Calculated properties

formula	space group	case	method	remark	result	experiment
orthorhombic BaZrSe3	Cmmm, orthorhombic	constrained to the BaZrS3 lattice	DFT-r2SCAN	doubtful: the gap is so narrow that the bands may be crossed or inverted	computed band gap 0.13 eV	-
zinc-blende ZnTe	-	-	DFT-HSE06	without LO-TO splitting	highest zone-center phonon frequency 174 cm⁻¹	highest zone-centre phonon = 177 cm⁻¹ (zinc blende, single crystal, 300 K, off-resonance Raman)
orthorhombic InGaS3	Cmc2_1, orthorhombic	under uniaxial strain of -3% in the [100] direction	r²SCAN+D3(BJ)	-	energy relative to the unstrained cell 6.912 meV/atom; uniaxial stress, positive in tension -3.378 GPa	-
trigonal CdTiSeO6	P312, trigonal	-	DFT-PBEsol	-	computed band gap 1.35 eV	-
cubic Cu3AuI4	P-43m, cubic	-	DFT (LDA)	doubtful: it includes the strain energy of another functional's geometry	energy of mixing from CuI and AuI in the F-43m structure 6.658 meV/atom	-
cubic IrRh7	Fm-3m, cubic	-	PET-OMat-S (machine-learned potential)	-	bulk modulus 255 GPa	-
rhombohedral RbAgBr2	R-3m, rhombohedral	-	DFT (LDA)	-	static dielectric constant 7.7	-
tetragonal Cs2AuCdI	P4/nmm, tetragonal	under 8 GPa	DFT-PBEsol	-	volume 29.6 Å³ per atom	-
monoclinic ordered Mo0.5W1.5Ta	P2/m, monoclinic	-	DFT-HSE06	-	computed band gap 0.00 eV	-
ZrN	P-62m	-	MACE-MPA-0 (machine-learned potential)	-	volume 13.3 Å³ per atom	ZrN (Fm-3m): volume = 11.99 Å³/atom (diffraction)
tetragonal Al4PBiSb2	P-4m2, tetragonal	-	DFT-PBEsol	-	hole mass (harmonic mean over directions) 0.141 m_e; shear modulus (Hill average) 29.74 GPa; Young's modulus (Hill average) 76.02 GPa; elastic constant C11 104.2 GPa; elastic constant C12 25.55 GPa	-
orthorhombic Cd2Zn3S3Se2	Imm2, orthorhombic	+1% (010) biaxial strain	DFT-PBEsol	-	energy relative to the unstrained cell 1.575 meV/atom; mean in-plane stress, positive in tension 1.117 GPa	-
cubic AuAl	P2_13, cubic	-	DFT-PBEsol	-	volume 16.4 Å³ per atom	-
tetragonal YNbO4	I4_1/amd, tetragonal	[100]–[001] shear strain: +1.5%	DFT-HSE06	-	computed band gap 5.65 eV	unstrained YNbO4 (monoclinic fergusonite, C2/c): band gap = 4.55 eV (powder, UV-vis diffuse reflectance)
monoclinic Cs2NaLi3F6	C2, monoclinic	-	HSE06+BSE	-	binding energy of the lowest direct exciton 1.585 eV; energy of the lowest bright exciton 7.325 eV; refractive index at 589 nm with excitons 1.600	-
PbHg4Se2Te3	I-4m2	-	DFT-PBEsol	-	formation energy -0.13 eV per atom	-